Computed values

As measured, InOF (Fddd) has a volume of 12.48 Å³/atom (diffraction). Calculations on InOF [P21/m] with r2SCAN+rVV10 yield a volume per atom of 12 Å³ per atom.
Calculations on Sc4Ni2In3Si [Cmmm] with DFT (r2SCAN) yield a volume per atom of 19 Å³ per atom.
Calculations on LuCoC [P21/c] with DFT (PBEsol) yield a theoretical density of 10.64 g/cm3, an energy relative to competing phases of 54 meV/atom and a DOS at the Fermi level of 0.70 per eV per atom.
With DFT (r2SCAN), we obtain for Zr3CoZn [Cmc21] a calculated Eg of 0.0 eV.
Calculations on MnRuO3(SO4) [P-1] with r2SCAN+U+rVV10 yield a magnetization M of 0.0 Bohr magnetons per atom.
With r2SCAN+rVV10, we obtain for SrCaCl4F16 [P422] a ΔHf of -1.7 eV/atom.
Calculations on Na2MgSc2Te5 [P3m1] with DFT (r2SCAN) yield a volume per atom of 29 Å³ per atom.
In experiments on Li2SiO3 (Cmc21), the formation enthalpy is -1648.1 kJ/mol, or -2.8469 eV/atom (298 K). With DFT (r2SCAN), we obtain for Li2SiO3 [Cmc21] a ΔHf of -2.7 eV/atom.
With DFT (r2SCAN), we obtain for Nowotny–Juza LiZnP a magnetization M of 0.0 Bohr magnetons per atom.
With DFT (r2SCAN), we obtain for YNiHfN3 [R3m] a maximum local moment m_max of 1.26 μ_B, a μ_0M_s of 0.00 T and a min(E_non-FM) − EFM of -5 meV per magnetic atom.
Calculations on CoZnB [P21/m] with PET-MAD, harmonic, on a structure that the potential relaxed and DFT didn't yield a frequency of the softest zone-centre optic mode with a machine-learning interatomic potential (negative when imaginary) of 11 1/cm, a highest Γ-point phonon frequency without LO-TO splitting (machine-learning potential) of 755 1/cm, a phonon ω_min over cell-doubling q (ML potential, < 0 if imaginary) of -8 1/cm and a highest phonon frequency from a machine-learned interatomic potential of 775 1/cm.
With DFT (r2SCAN), we obtain for MnFeSi5 [Cmcm] a ΔHf of -0.1 eV/atom.